DFT results

- CdIn₃ (0001) (space group No. 194), 13.5 Å film: PBE+D3(BJ) work function φ 3.80 eV
- WMoTe₄ (space group No. 164), Bi_Te defect (site 3 of 4), 1 in 24: DFT-HSE06 (remark: doubtful) net spin magnetic moment per cell 1 μ_B
- Mg₃Zn₂O₅ (010) (space group No. 71), 8.6 Å film: DFT-PBE EA 2.81 eV
- InGa3AlP2As3 (space group Cm): GFN1-xTB (tight binding) Hill shear modulus 30.78 GPa, Hill-averaged Young's modulus 79.71 GPa, highest zone-center phonon frequency of the computed cell 392.2 cm-1, isotropic Poisson ratio (VRH) 0.295, hardness (Vickers, empirical estimate) 4.648 GPa, longitudinal sound velocity vl (polycrystalline) 4.816 km s⁻¹
- monoclinic AlNbO4 (space group C2/m): DFT-PBEsol mean atomic volume 11.8 A^3/atom
- NiCuAl₃ (space group No. 156), Ag_Ni defect, 1 in 6: DFT-PBE N(E) within ~0.4 eV of EF 0.222 states/eV per atom
- Hf₂SSe₃ (space group No. 156): PBE0@PBE theoretical largest eigenvalue gap in the neighborhood of the Fermi level 1.758 eV, theoretical gap between the highest occupied and lowest unoccupied levels 1.758 eV [experiment: Hf2SSe3 (alloy, P-3m1): band gap = 1.35 eV (300 K, optical absorption edge)]
- LaP₅ (space group No. 11), V_P× defect (5-fold site), 36-atom cell: DFT-PBEsol mean outward displacement of first-shell atoms from the defect site -0.297 Å, maximum host-atom displacement Δr_max 0.598 Å
- 6H-SiC, Si_C× defect (site 2 of 3), 48-atom cell, C-rich: PET-OMAD-S (machine-learned potential) formation enthalpy 4.86 eV
- Na5Cl4Br (space group R-3m), neutral H interstitial, 30-atom cell: DFT-PBEsol theoretical largest eigenvalue gap in the neighborhood of the Fermi level 1.468 eV, theoretical gap between the highest occupied and lowest unoccupied levels 1.468 eV
- ZrPtGe₂ (100) (space group No. 31), 6.1 Å film: DFT-r2SCAN N(E) within ~0.2 eV of EF 0.394 states/eV per atom
- Ga₂TeSe (space group No. 8), 2D sheet, 2 layers: PBE0@PBE (remark: doubtful) ionisation energy 6.03 eV
- Ge₃Si₃N₈ (space group No. 146), V_Ge× defect, 28-atom cell, from the pure elements: DFT-r2SCAN (remark: doubtful: it includes the strain energy of another functional's geometry) formation enthalpy 8.09 eV
- ferroelectric orthorhombic HfO₂: WC theoretical largest eigenvalue gap in the neighborhood of the Fermi level 4.296 eV, theoretical gap between the highest occupied and lowest unoccupied levels 4.296 eV [experiment: HfO2 (phase not stated): band gap = 5.8 eV (approximate value)]
- Zn2NCl (space group R3m): PET-OMat-S+D3(BJ) (machine-learned potential) lowest optical-branch frequency at the BZ center (negative for an imaginary mode) 66.58 cm-1
- YAlO₃ (11-20) (space group No. 167), 5.3 Å film: DFT-PBEsol average nearest-neighbor distance 1.910 Å, film thickness t from the outermost nuclear positions 4.454 Å, minimum nearest-neighbour distance 1.804 Å
- Mg₂CdZnO₄ (space group No. 8): DFT-r2SCAN (remark: doubtful) directional harmonic mean hole mass ⟨1/mh*⟩⁻¹ 0.859 m0
- α-cristobalite SiO₂ (100), 7.6 Å film: HSE06@PBE theoretical minimum direct band gap 7.569 eV [experiment: bulk SiO2 (P42/mnm): optical gap = 8.75 eV (single crystal, 290 K, optical absorption threshold)]
- orthorhombic MgGeN₂ (010) (space group No. 33), 13.3 Å film: PBE+D3 (remark: doubtful: it includes the strain energy of another functional's geometry) γ_surf 2.06 J m-2
- CuAu-ordered InAlAs₂, Al_In× defect, 32-atom cell: RPBE theoretical largest eigenvalue gap in the neighborhood of the Fermi level 1.050 eV, theoretical gap between the highest occupied and lowest unoccupied levels 1.050 eV
- Fe₃Co₄Ni₅ (space group No. 6): LAK (remark: doubtful: it includes the strain energy of another functional's geometry) E_f -0.03 eV atom⁻¹
- GeSi3 (space group P3m1), (11-20) surface, 15.6 Å film, hydrogen-capped: DFT-PBEsol (remark: doubtful: it includes the strain energy of another functional's geometry) surface energy referenced to the bulk and molecular H₂ 0.215 J m-2
- TiCrC₂ (11-20) (space group No. 166), 7.3 Å film: DFT-PBE (remark: doubtful: it includes the strain energy of another functional's geometry) γ_surf 2.86 J m-2
- AgAl₅ (space group No. 12), Cd_Ag defect, 1 in 6: PET-OMAD-S (machine-learned potential) energy of substitution 0.50 eV